Calculated properties

When the point defect Zn_Al in HfAuAl in F-43m, cubic (1 in 16) is calculated with EV93, the computed widest gap near the Fermi level is 0.596 eV and the computed gap between filled and empty levels is 0.000 eV.

When Ruddlesden-Popper distrontium titanate is calculated with r²SCANh, the computed widest gap near the Fermi level is 3.297 eV and the computed gap between filled and empty levels is 3.297 eV. In the lab, it shows a band gap of 3.5 eV (powder, UV-Vis against BaSO4).

When the point defect Pb_Zn in 2H-zinc monoselenide (1 in 18) is calculated with HSE06 hybrid DFT, the computed widest gap near the Fermi level is 1.589 eV and the computed gap between filled and empty levels is 1.589 eV. In the lab, undoped ZnSe (wurtzite, P63mc) shows a band gap of 2.8 eV.

We ran HSE06@PBE on a neutral Al-on-Ga antisite (site 2 of 2) in Ga3AlAs4 in Pmm2 (32-atom cell) and found that its computed widest gap near the Fermi level is 1.557 eV and its computed gap between filled and empty levels is 1.557 eV. As measured, Ga0.75Al0.25As (alloy, F-43m) has a band gap of 1.81 eV (film, 300 K, direct, reflectivity).

When the point defect V_S^0 (site 7 of 10) in ZrTi2Sn2S10 in P3m1, trigonal (45-atom cell) is calculated with DD-RSH-CAM+SOC, the computed widest gap near the Fermi level is 1.000 eV and the computed gap between filled and empty levels is 1.000 eV.

When the point defect In_Bi in bismuth oxyselenide in I4/mmm, tetragonal (25% In) is calculated with WC, the computed widest gap near the Fermi level is 1.045 eV and the computed gap between filled and empty levels is 1.045 eV.

When the point defect As_O in MgCdZn2O4 in I-4, tetragonal (1 in 16) is calculated with HISS (remark: doubtful), the computed widest gap near the Fermi level is 0.639 eV, the net spin moment of the cell is 1 μB and the largest spin moment on one atom is 0.372 μB.

We ran HSE06 hybrid DFT on the point defect Hf_Ga in indium gallium zinc oxide in R3m, rhombohedral (1 in 4) and found that its computed widest gap near the Fermi level is 2.702 eV and its computed gap between filled and empty levels is 0.000 eV. Experiment gives undoped InGaZnO4 (R-3m) a band gap of 3.5 eV (single crystal).